Computed values

1. HfLu₂S₅ (space group No. 12): HSE06 computed electronic band gap 2.25 eV
2. NbZr₇N₈ (space group No. 225): r²SCAN computed electronic band gap 0.00 eV
3. Al₂VNb (space group No. 123): r²SCAN computed electronic band gap 0.00 eV
4. SnSr₃Se₂S₂ (space group No. 8): G0W0 with spin-orbit coupling computed electronic band gap 1.44 eV
5. ThCr2Si2-type Pd₂BaAs₂ (space group No. 139): LDA computed electronic band gap 0.00 eV; vs measured: band gap = 0 eV (a metal, no gap)
6. ilmenite-type MgGeO3 (space group R-3): G0W0 with spin-orbit coupling computed electronic band gap 7.08 eV; vs measured: MgGeO3 (Pbca): optical gap = 5.68 eV (polycrystal, 295 K, diffuse reflectance)
7. Nb₃CuO₈ (space group No. 2): PBEsol computed electronic band gap 0.81 eV; vs measured: Nb3CuO8 (P21/c): band gap = 1.3 eV (300 K)
8. Pt₃Rb₄S₅ (space group No. 148): HSE06 computed electronic band gap 2.71 eV